DFT results

orthorhombic RhMg2Ca [No. 62] / r2SCAN / theoretical bandgap 0.00 eV
orthorhombic HfDy2O5 [No. 63] / HSE06 (remark: 4f levels left out) / theoretical bandgap 5.67 eV
orthorhombic Zn3TeS2 [No. 36] / HSE06 / theoretical bandgap 2.85 eV
Bi2OSe2 [P4/nmm] / HSE06+D3 / theoretical bandgap 1.02 eV
rhombohedral Zr8PoO8Se7 [No. 146] / r2SCANh / theoretical bandgap 2.61 eV
Hf2Nd2O7 pyrochlore / HSE06 (remark: 4f levels left out) / theoretical bandgap 5.52 eV [measured: band gap 5.0 eV (single crystal, ultraviolet absorption)]
tetragonal Bi2Sr4O [No. 107] / HSE06 / theoretical bandgap 1.44 eV
tetragonal In2MgS4 [No. 91] / DD-RSH-CAM with spin-orbit coupling / theoretical bandgap 2.51 eV